Co8Ni (space group I4/mmm, no. 139); r2SCAN; average volume per atom 11 Å^3/atom
Gd8O11(O2) (space group P2/m, no. 10); r2SCAN+rVV10; average volume per atom 14 Å^3/atom
CoNbO4 (space group I4_1md, no. 109); r2SCAN; average volume per atom 10 Å^3/atom [expt.: CoNbO4 (C2/m): volume 11.76 Å³/atom (diffraction)]
SrLaMgSbO6 (space group P21); r2SCAN; average volume per atom 13 Å^3/atom
MnHf2N4 (space group Pnnm); r2SCAN; average volume per atom 11 Å^3/atom
K4MgBr6 (space group R-3c, no. 167); r2SCAN+rVV10; average volume per atom 32 Å^3/atom
MgSi4O9 (space group P-1, no. 2); HSE06; average volume per atom 16 Å^3/atom
Sc2Ta3Hg2C4 (space group P-3m1, no. 164); r2SCAN; average volume per atom 14 Å^3/atom
Ti3Se4Br2 (space group C2/m, no. 12); PBEsol; average volume per atom 22 Å^3/atom
BaAuC6 (space group Pmm2, no. 25); r2SCAN+rVV10; average volume per atom 14 Å^3/atom
Sr4Ce4O11(O2) (space group P1, no. 1); r2SCAN; average volume per atom 16 Å^3/atom
Ni33O32 (space group P-42m); r2SCAN; average volume per atom 9 Å^3/atom
ordered Na0.5Li1.5Mo3Se3S (space group R3, no. 146); r2SCAN+rVV10; average volume per atom 19 Å^3/atom
Ca2BCN (space group Cmcm, no. 63); r2SCAN; average volume per atom 14 Å^3/atom
KSr7V4O16TeBr (space group P1, no. 1); r2SCAN; average volume per atom 18 Å^3/atom
ordered MgTe0.08S0.92 (space group Immm, no. 71); r2SCAN; average volume per atom 19 Å^3/atom
KY2Bi20Cu12O24Se10 (space group P4mm); r2SCAN+rVV10; average volume per atom 18 Å^3/atom
CoOs2Au2Al4 (space group Cmcm, no. 63); r2SCAN; average volume per atom 14 Å^3/atom
zirconium digermanide (space group P6_222, no. 180); r2SCAN; average volume per atom 18 Å^3/atom [expt.: ZrGe2 (Cmcm): volume 17.78 Å³/atom (diffraction)]
Co35BO36 (space group Pm, no. 6); r2SCAN+U; average volume per atom 12 Å^3/atom
Ga2ZrSe2S2 (space group P3m1, no. 156); HSE06; average volume per atom 27 Å^3/atom
Cu3VTe3Se (space group R3m, no. 160); r2SCAN; average volume per atom 25 Å^3/atom
Pt4Br7F9 (space group P1, no. 1); rev-vdW-DF2; average volume per atom 20 Å^3/atom
AlGe7 (space group P-43m); r2SCAN; average volume per atom 23 Å^3/atom